crystal & symmetry & system & method & remark & result & experiment \\
\hline
Ti$_3$Ga & P4/mmm & - & revPBE & doubtful: it includes the strain energy of another functional's geometry & heat of formation -0.21 eV per atom & - \\
MoSeTe & P$\bar{3}$m1 & - & vdW-DF-cx & - & mean atomic volume 22.9 Å³/atom & - \\
VMoN2 & P4/mmm & at 9 GPa & revTPSS & doubtful & Fermi velocity averaged over the Fermi surface 3.976 10⁵ m/s; maximum atom-resolved spin moment 0.760 μB & - \\
NiSi & P63/mmc & started as NiAs type & BLYP & - & bulk modulus B$_0$ 146 GPa & NiSi (Pnma): bulk modulus = 165 GPa (powder, 300 K, synchrotron X-ray diffraction in a diamond anvil cell) \\
W2CGe & P63/mmc & - & MACE-MPA-0 (machine-learned potential) & - & min. optical phonon freq. at Γ (imag. as negative) 46.60 cm⁻¹ & - \\
BaInAlO$_4$ & R3m & - & PBEsol & - & heat of formation -2.21 eV per atom & - \\
ZrS2 & - & sheet, +1.5% uniaxial strain along a shortest lattice vector & WC & - & total energy per atom referenced to zero strain 2.070 meV atom⁻¹; uniaxial stress (tension positive) 1.131 N/m & - \\
Li$_3$SrAlTe$_4$ & P$\bar{4}$3m & (001) biaxial strain, ε = -2% & LDA & - & calculated VBM–CBM gap 1.48 eV & - \\